Calculated properties

We ran PBEsol+D3(BJ) on orthorhombic ordered Ba0.25Sr0.25Ca0.5O (Cmmm) and found that its E_form is -2.92 eV/atom. When orthorhombic Co5Ta (Cmmm) is calculated with DFT-PBEsol, the E_form is -0.11 eV/atom. We ran DFT-r2SCAN on orthorhombic Mn5Ru (Cmmm) (remark: doubtful: it relaxed to a cell whose proportions differ from the given one's by over 8%) and found that its E_form is -0.02 eV/atom. We ran r2SCAN+D3(BJ) on tetragonal RuY2Zn2 (I4/mmm) (remark: doubtful: it includes the strain energy of another functional's geometry) and found that its E_form is -0.33 eV/atom. When rhombohedral MoPd4 (R-3m) is calculated with DFT-HSE06, the E_form is -0.04 eV/atom. When monoclinic ordered NaLiZnSe1.5S0.5 (Cm) is calculated with DFT-PBEsol, the E_form is -0.99 eV/atom. When Rh2ZnAl (P4/mmm) is calculated with DFT (LDA), the E_form is -0.81 eV/atom. When Ca2SiTe4 (I-42m) is calculated with LAK, the E_form is -0.87 eV/atom. When trigonal CInNSi (P3m1) is calculated with DFT-PBEsol, the E_form is -0.10 eV/atom. We ran PET-MAD-S 1.6 (machine-learned potential) on trigonal Ba2HN (P-3m1) and found that its E_form is -0.69 eV/atom. We ran DFT (LDA) on Ta3W6Ti2Nb (Immm) (remark: doubtful: it includes the strain energy of another functional's geometry) and found that its E_form is -0.04 eV/atom. When Ba3VSe5 (I4/mcm) is calculated with MACE-MPA-0+D3(BJ) (machine-learned potential), the E_form is -1.61 eV/atom. When orthorhombic PRbSe3 (Immm) is calculated with DFT-HSE06, the E_form is -0.60 eV/atom. We ran DFT-r2SCAN on trigonal ordered Ta1.5Nb0.5HfC3 (P3m1) and found that its E_form is -0.89 eV/atom. When monoclinic GaNa3O8P2 (C2/m) is calculated with RPA@r2SCAN, the E_form is -2.41 eV/atom. We ran DFT-HSE06 on cubic ordered FeSn0.5Ge0.5 (Fm-3m) (remark: doubtful: it includes the strain energy of another functional's geometry) and found that its E_form is 0.85 eV/atom. When orthorhombic As2S3 (Pnma) is calculated with vdW-DF-cx (remark: doubtful: it includes the strain energy of another functional's geometry), the E_form is -0.22 eV/atom. When As2S3 (P21/c) is measured, the formation enthalpy is -92 kJ/mol (with the value derived for the crystal, at 298 K, by fluorine combustion calorimetry). When monoclinic CdNb2O6 (C2/m) is calculated with DFT-HSE06, the E_form is -2.45 eV/atom. When rhombohedral N4TaTi2Zr (R3m) is calculated with PET-OMAD-S (machine-learned potential), the E_form is -1.75 eV/atom. When tetragonal CaRhSi3 (I4mm) is calculated with PET-OMAD-S (machine-learned potential), the E_form is -0.69 eV/atom. We ran DFT-PBEsol on YAg5Sb (P4/mmm) and found that its E_form is 0.01 eV/atom. We ran PET-MAD-S 1.6 (machine-learned potential) on orthorhombic ordered Cd0.75Hg0.25S0.75Te0.25 (Pmm2) and found that its E_form is -0.62 eV/atom. When trigonal Ag2At6AuLi3 (P31m) is calculated with DFT-r2SCAN, the E_form is -0.82 eV/atom. When tetragonal GaPd4Sc2Zn (P4/mmm) is calculated with DFT-HSE06 (remark: doubtful: it includes the strain energy of another functional's geometry), the E_form is -0.99 eV/atom. We ran DFT (LDA) on tetragonal As4CdGe2Sn (I-4) and found that its E_form is 0.09 eV/atom. We ran DFT-PBEsol on tetragonal CoMn4Nb6Pd (I4/mmm) and found that its E_form is -0.09 eV/atom. We ran PET-OMat-S (machine-learned potential) on HfWNb2C4 (Pmmm) and found that its E_form is -0.48 eV/atom. We ran PET-OMAD-S (machine-learned potential) on rhombohedral AuGa2La (R-3m) and found that its E_form is -0.68 eV/atom. We ran SCAN on tetragonal CaCu5Si (P4/mmm) (remark: doubtful: it includes the strain energy of another functional's geometry) and found that its E_form is 0.13 eV/atom. We ran DFT-r2SCAN on tetragonal AgInO4Sn (I-4) and found that its E_form is -1.17 eV/atom. We ran r2SCAN+D3(BJ) on monoclinic LiMg3Sc8 (Cm) and found that its E_form is 0.01 eV/atom. When Cu2NbAs2 (P-3m1) is calculated with DFT-r2SCAN, the E_form is -0.16 eV/atom.